DFT results

According to DFT-r2SCAN, SnAl2ZnN4 [Cm] has an electron effective mass m* of 0.22 m_0.
At the DFT-PBEsol level, Mo14NbTi [Cmmm] (+3% uniaxial strain along [001], other dimensions held) (remark: doubtful) shows an energy difference ΔE with respect to the unstrained lattice of 16.39 meV per atom.
At the DFT-r2SCAN level, NiCoFeV [Pmmm] (remark: doubtful) shows a heat of formation of -0.14 eV per atom.
At the DFT-r2SCAN level, NiPd2Sc [P4/mmm] (no spin) (remark: doubtful: it includes the strain energy of another functional's geometry) shows a total energy relative to the FM-initialised calculation of 17.31 meV per Ni atom.
At the DFT-HSE06 level, Ag2ZnSiO4 [Pc] (+1.6% biaxial strain in the (001) plane) shows a theoretical minimum direct band gap of 2.274 eV.
According to SG4, TaNaF6 [P4_2/mcm] has a theoretical minimum direct band gap of 6.223 eV.
According to PET-OMat-S+D3(BJ) (machine-learned potential), C10H5Cl2NO2 [P-1] (at 2 GPa) has a mean atomic volume of 10.1 A^3/atom. Experiment gives C10H5Cl2NO2 (P-1) at ambient pressure a volume of 11.82 Å³/atom (173 K, diffraction).
According to HSE06+D3(BJ), BiAs7S12 [Pm] has a theoretical band gap of 1.57 eV.
At the DFT-r2SCAN level, CsGeBiI6 [P-31m] shows a mean atomic volume of 48.2 A^3/atom.
At the rev-vdW-DF2 level, MgHf2Pt4Zn [R-3m] (remark: doubtful: it includes the strain energy of another functional's geometry) shows a heat of formation of -0.94 eV per atom.
At the rVV10 level, C6H3Cl2NO2 [P21/m] (at 6 GPa) shows a lowest q = 0 optical phonon frequency ν_opt (minus sign if imaginary) of 37.72 cm⁻¹.
According to r²SCAN+rVV10, C28H22O2S4 [P2_1/c] (at 2 GPa) has a theoretical band gap of 1.10 eV.
At the DFT-PBEsol level, ZnRu4Hf3 [R-3m] shows a N(E) within ~0.2 eV of EF of 0.496 states/eV per atom.
According to HISS, Ir4Zr4Si3Ge [Pm] (-4.5% uniaxial strain along [100]) (remark: doubtful: the cells may be in different spin or electronic states, so their differences needn't come from the stated change) has a N(E) within ~0.4 eV of EF of 0.407 states/eV per atom, an energy difference ΔE with respect to the unstrained lattice of 34.47 meV per atom and an applied uniaxial stress (σ > 0 for tension) of -14.41 GPa.
At the r²SCAN+rVV10 level, Au6TiHf3 [Amm2] shows a N(E) within ~0.2 eV of EF of 0.511 states/eV per atom, a degree of spin polarisation around EF of -1.32 % and a largest atomic spin magnetic moment of 1.019 Bohr magnetons.
According to DFT-r2SCAN, Ir5Cu [P4/mmm] has a mean atomic volume of 13.9 A^3/atom.
At the rVV10 level, Re2Ta2S3Te5 [P3m1] (remark: doubtful: a missing or small moment may come from starting with too little spin, or none) shows a total magnetic moment per atom of 0.01 μB/atom.
According to DFT-PBEsol, La5As4Sb [R-3m] has a heat of formation of -1.48 eV per atom.
According to DFT-PBEsol, AgBC4N4 [P-43m] (+1.6% uniaxial strain along [001]) (remark: doubtful) has a hole conductivity effective mass (directional harmonic mean) of 3.851 m_0.
According to DFT-r2SCAN, Al2Co3W [P4/mmm] has a N(E) within ~0.2 eV of EF of 0.402 states/eV per atom.
According to DFT-PBEsol, Au3B2 [Imma] (on the lattice of Ir3B2) has a N(E) within ~0.2 eV of EF of 0.343 states/eV per atom.
According to DFT (LDA), Nb2HfP [Cmcm] (at 15 GPa) has a N(E) within ~0.2 eV of EF of 0.479 states/eV per atom.
At the DFT-r2SCAN level, InK2SbI6 [R3] shows a heat of formation of -1.07 eV per atom.
According to vdW-DF2, W2VS6 [Cm] (on the lattice of TaW2S6) (remark: doubtful: the average over energy may be far from the value at the Fermi level itself, and can even change the other way) has a N(E) within ~0.2 eV of EF of 0.353 states/eV per atom.
According to rev-vdW-DF2, C6H2B2F2Se4 [P-1] has a mean atomic volume of 16.2 A^3/atom.
According to DFT-PBEsol, Sn2AgAu2Ni3 [Amm2] has a mean atomic volume of 15.5 A^3/atom.
According to MN15-L, RuTi3 [P4/mmm] has a N(E) within ~0.2 eV of EF of 1.108 states/eV per atom and an avg. Fermi velocity vF of 2.852 10⁵ m/s.
According to HSE12s, C6H9N3S2 [P2_1] has an electron effective mass m* of 1.67 m_0.
At the DFT-r2SCAN level, AlNi2Ti [P4/mmm] shows a lowest q = 0 optical phonon frequency ν_opt (minus sign if imaginary) of 148.9 cm⁻¹.
At the DFT-HSE06 level, Be3Hg2Se3Te2 [Cm] (+2% uniaxial strain along [010]) shows a theoretical minimum direct band gap of 1.503 eV, an energy difference ΔE with respect to the unstrained lattice of 2.076 meV per atom and an applied uniaxial stress (σ > 0 for tension) of 1.400 GPa.
According to AM05, MnB4 [Pnnm] (+2.25% uniaxial strain along [100]) has a N(E) within ~0.2 eV of EF of 0.228 states/eV per atom, a degree of spin polarisation around EF of -3.34 % and a largest atomic spin magnetic moment of 0.530 Bohr magnetons.
According to r²SCAN+D3(BJ), C2H5N11O2 [P-1] (at 3 GPa) (remark: doubtful) has a hole conductivity effective mass (directional harmonic mean) of 9.317 m_0.